DFT results

With DFT-r2SCAN, we obtain for LuSc(BO3)2 (space group R-3) a B0 of 168 GPa.
With r2SCAN+rVV10, we obtain for Cs2BeF4 (space group Pnma) a B0 of 32 GPa.
Calculations on ZrMo2O8 (space group C2/c) with r2SCAN+rVV10 yield a B0 of 106 GPa. Measurements on ZrMo2O8 (α, P-31c) find a bulk modulus of 17 GPa.
Calculations on HfTi5N5 (space group Cm) with DFT-r2SCAN yield a B0 of 241 GPa.
Calculations on CuCrZrS4 (space group Imma) with DFT-r2SCAN yield a B0 of 90 GPa.
Calculations on Sn5Se7 (space group C2/m) with r2SCAN+rVV10 yield a B0 of 36 GPa.
With r2SCAN+U, we obtain for Mn2FeTaO6 (space group R3) a B0 of 182 GPa.
Calculations on Zn3AlAsS3 (space group R3m) with DFT-r2SCAN yield a B0 of 76 GPa.
Calculations on Sr2Bi2S5 (space group Pnma) with r2SCAN+rVV10 yield a B0 of 47 GPa.
Calculations on Ca15Cu16ZnO32 (space group C2/m) with r2SCAN+U yield a B0 of 130 GPa.
Calculations on U (space group Cmcm) with DFT-r2SCAN yield a B0 of 161 GPa. In the lab, it shows a bulk modulus of 116 GPa (polycrystal, 298 K, γ-extruded).
Calculations on BaAs2Se4 (space group P21/c) with r2SCAN+rVV10 yield a B0 of 27 GPa.
With DFT-r2SCAN, we obtain for Sr24YIr7O48 (space group P-1) a B0 of 95 GPa.
With DFT-r2SCAN, we obtain for MnSiF6 (space group R-3) a B0 of 27 GPa.
Calculations on orthorhombic CrVO4 (space group Cmcm) with r2SCAN+rVV10 yield a B0 of 111 GPa. In the lab, it shows a bulk modulus of 63 GPa (orthorhombic CrVO4-type (phase III), 300 K, high-pressure powder XRD).
With DFT-r2SCAN, we obtain for LaPd4As2 (space group P42/mnm) a B0 of 136 GPa.
With r2SCAN+rVV10, we obtain for CsSmCdTe3 (space group Cmcm) a B0 of 21 GPa.
With r2SCAN+U+rVV10, we obtain for MgW2O6 (space group Pmn2_1) a B0 of 146 GPa.
With DFT-r2SCAN, we obtain for Y4NiRh3 (space group Pm) a B0 of 94 GPa.
With r2SCAN+rVV10, we obtain for Bi4InSe5S2 (space group C2/m) a B0 of 40 GPa.
Calculations on HfVTc (space group Imma) with DFT-r2SCAN yield a B0 of 204 GPa.
With DFT-r2SCAN, we obtain for Ba5(BO3)3Cl (space group C222_1) a B0 of 68 GPa.
Calculations on Cd2P2O7 (space group C2/c) with DFT-r2SCAN yield a B0 of 105 GPa.
Calculations on ScAl7Ta16O48 (space group Fmmm) with DFT-r2SCAN yield a B0 of 253 GPa.